Calculated properties

PBEsol gives RbKTe (rubidium potassium telluride) (space group P4/nmm) a V/N of 42.8 Å^3/atom.
r2SCAN+D3(BJ) predicts that disodium tellurate (Na2TeO4) (space group I4/mmm) has a V/N of 12.8 Å^3/atom. In experiments on Na2TeO4 (Pbcn), the volume is 13.22 Å³/atom (diffraction).
rVV10 gives Hf2WSb (hafnium tungsten antimonide) (space group P4/mmm) a V/N of 20.5 Å^3/atom.
r2SCAN predicts that the Sc-Zr-Ga compound Sc2ZrGa (space group Pmmm) has a V/N of 21.0 Å^3/atom.
PBEsol gives MgNiO2 (space group P4/mmm) (remark: doubtful) a V/N of 8.9 Å^3/atom.
optPBE-vdW predicts that the Mg-Hf-In compound MgHf2In3 (space group P2/m) has a V/N of 21.9 Å^3/atom.
r2SCAN gives stannite-type copper zinc tin sulfide a V/N of 19.8 Å^3/atom. As measured, Cu2ZnSnS4 (I-4) has a volume of 20.02 Å³/atom (293 K, diffraction).
PET-OMat-S (machine-learned potential) gives gadolinium pyrosilicate (Gd2Si2O7) (space group C2/m) (at 20 gigapascals) a V/N of 11.8 Å^3/atom. As measured, Gd2Si2O7 (P-1) at ambient pressure has a volume of 12.29 Å³/atom (diffraction).